Rb2TeI2Br4 (space group I4/m) was studied in r²SCAN+rVV10 (remark: without LO-TO splitting), where its top zone-centre optical mode equals 182 1/cm.
CuI (space group P63/mmc) was studied in optB86b-vdW, where its total magnetic moment per atom equals 0.00 μB per atom.
BaB₈O₆ (space group C2/m, No. 12) was studied in r²SCAN, where its volume per atom equals 11.1 Å³/atom.
Sc2ZrP2H2 (space group R-3m) was studied in isotropic Eliashberg theory in PBEsol, where its superconducting critical temperature Tc from the isotropic Eliashberg equations equals 0.0 K.
Ba₂SrTeO₆ (space group C2/m, No. 12) was studied in r²SCAN, where its ΔEf equals -2.56 eV atom⁻¹.
Within r²SCAN, HgNbO3 (space group I4122) is found to have a calculated Eg of 3.06 eV.
bismuth tantalate (BiTaO₄) (space group C2/c, No. 15) was studied in HSE06, where its ΔEf equals -2.25 eV atom⁻¹.
ZrGa₂ (space group Imma, No. 74) was studied in PBEsol, where its calculated density equals 7.48 g/cm3 and its DOS at the Fermi level equals 0.17 per eV per atom.
TbScNb₂O₈ (space group C2, No. 5) was studied in PBEsol (remark: 4f moments left out), where its total magnetic moment per atom equals 0.00 μB per atom.
Within PBEsol, from the optical spectrum, CaHf₂S₄ (space group P2/m, No. 10) (wavelength: 633, thickness: 10) is found to have an intraband plasma energy ħω_p of 4.27 eV.
Within HSE06, NaSnAs (space group P6₃mc, No. 186) is found to have a calculated smallest valence-to-conduction band separation at the same k-point of 1.00 eV and a calculated Eg (with SOC) of 0.59 eV. When NaSnAs (P63mc) is measured, the smallest direct gap is 0.76 eV (powder, diffuse reflectance) and the band gap is 0.65 eV (powder, diffuse reflectance).
AgGaTeSe (space group I2₁2₁2₁, No. 24) was studied in HSE06, where its calculated Eg equals 1.32 eV.
Within r²SCAN, SrPd₉Sn₂P₃ (space group P6₃/mmc, No. 194) is found to have a calculated density of 8.27 g/cm3, an energy of cohesion of 4.32 eV atom⁻¹ and a DOS at the Fermi level of 0.588 per eV per atom.
Within r²SCAN, Li₂HfN₂ (space group P3̄m1, No. 164) is found to have a volume per atom of 9.9 Å³/atom.
Within a learned potential, which relaxed it where DFT didn't, Mo₅Pt₂Cd (space group P4/mmm, No. 123) is found to have a MLIP-optimized volume of 15.90 Å³/atom, a MLFF formation energy at the MLFF-optimized geometry of -0.036 eV atom⁻¹ and an E_hull (ML potential only, no DFT relaxation) of 159 meV atom⁻¹.
palladium thiophosphate (Pd₃P₂S₈) (space group P3̄m1, No. 164) (temperature: 300) was studied in Boltzmann equation in r²SCAN+rVV10, where its directionally averaged lattice thermal conductivity κL at 300 K from the r2SCAN phonon BTE equals 2.80 W/mK, its r2SCAN BTE phonon thermal conductivity κph in the direction of poorest heat conduction at 300 K equals 2.38 W/mK, its ratio of the largest to the smallest principal lattice thermal conductivity at 300 K in r2SCAN with van der Waals interactions equals 1.3, its r2SCAN+vdW average phonon linewidth-to-frequency ratio at 300 K equals 0.8 % and its ratio of coherence conductivity κc to total lattice thermal conductivity κL at 300 K (BTE with the r2SCAN functional) equals 3 %.
Ca₂P (space group R3̄m, No. 166) was studied in r²SCAN, where its calculated density equals 1.75 g/cm3 and its DOS at the Fermi level equals 0.47 per eV per atom.
NaLiCo2S4 (space group P-3m1) was studied in r²SCANh, where its total magnetic moment per atom equals 0.00 μB per atom.
lithium zinc nitride (LiZnN) (space group P4₂/mmc, No. 131) was studied in rev-vdW-DF2, where its volume per atom equals 9.9 Å³/atom. In experiments on LiZnN (F-43m), the volume is 9.67 Å³/atom (diffraction).
ErSc₃O₆ (space group Pcca, No. 54) was studied in PBEsol, of the electrons alone, at long wavelengths, where its refractive index equals 2.123 and its birefringence δ equals 0.006.
K₂Lu₂HfO₆ (space group C2/m, No. 12) (gap: HSE06, wavelength: 589, thickness: 500) was studied in r²SCAN+rVV10 with independent particles and HSE06's gap, where absorption reaches 1 per μm (remark: by direct transitions alone, 0.08 eV above the indirect gap), where its optical absorption edge taken at α = 1 μm⁻¹ equals 5.93 eV.
Within r²SCAN+rVV10, CaPtP₂ (space group Cmcm, No. 63) is found to have a calculated density of 6.53 g/cm3, an energy relative to the most stable decomposition products of 102 meV atom⁻¹, an energy of cohesion of 4.85 eV atom⁻¹ and a DOS at the Fermi level of 0.23 per eV per atom.
Within r²SCAN, scandium thiophosphate (ScPS₄) (space group P1̄, No. 2) is found to have a high-frequency dielectric constant ε∞ of 5.44.
TaMo (space group P4/nmm, No. 129) was studied in PBEsol, where its electron-phonon resistivity at 300 K equals 6.6 micro-ohm cm.